| crystal | space group | case | experimental value | functional | remark | result |
|---|---|---|---|---|---|---|
| MnP-type platinum silicide | - | - | volume = 14.79 Å³/atom (diffraction) | OFR2 | - | volume 15.0 Å³ per atom |
| CuHg2AlSe4 | I-42m | - | - | PET-OMat-S (machine-learned potential) | - | volume 26.2 Å³ per atom |
| cobalt nickel boride (CoNiB2) | Amm2 | - | - | HSE06 | without LO-TO splitting | highest zone-center phonon frequency 765 cm⁻¹ |
| ZrPdAuSn | F-43m | on the lattice of ZrPdCuSn | - | AM05 | - | density of states within about 0.2 eV of the Fermi level 0.354 states/eV per atom |
| iron cobalt palladium nitride (FeCo2PdN) | P4/mmm | - | - | MACE-MPA-0 (machine-learned potential) | - | shear modulus (Hill average) 89.87 GPa; Young's modulus (Hill average) 232.0 GPa; elastic constant C11 310.7 GPa; elastic constant C12 130.1 GPa; elastic constant C13 121.5 GPa; elastic constant C33 297.9 GPa |
| orthorhombic copper germanate | Pmma | - | a = 8.47, b = 2.941, c = 4.81 Å (diffraction, on the paper's own axes), density = 5.1 g/cm³ (300 K) | r²SCAN+D3(BJ) | not the ground state | lattice constant a 8.248 Å; lattice constant b 2.937 Å; lattice constant c 4.845 Å; density 5.212 g/cm³; mean distance to the nearest neighbour 1.788 Å; shortest distance from Cu to its first shell of neighbours 1.933 Å |
| magnesium cadmium zinc telluride (Mg3Cd2ZnTe6) | P3m1 | - | - | r²SCAN+D3(BJ)-ATM | - | mean electron effective mass 0.16 electron masses |
| Cd3HgTe4 | R3m | +0.75% uniaxial strain along [1-100] | - | PBEsol+D3(BJ) | - | energy relative to the unstrained cell 0.203 meV/atom; uniaxial stress, positive in tension 0.263 GPa |
| NiSi2 | P4/mmm | - | NiSi2 (Fm-3m): formation enthalpy = -87.7 kJ/mol, or -0.303 eV/atom (thermochemical value of Oelsen and Samson-Himmelstjerna) | PBEsol | - | formation energy -0.28 eV per atom |
| Hf4GeSi | I422 | - | - | RPA@r²SCAN | - | formation energy -0.68 eV per atom |
| cesium lithium antimonide (CsLi2Sb) | Pmmn | - | - | r²SCAN+D3(BJ) | - | formation energy -0.71 eV per atom |
| Al2TeSSe | Cc | on the lattice of Ga2TeSSe | - | LAK | - | computed smallest direct gap 3.140 eV |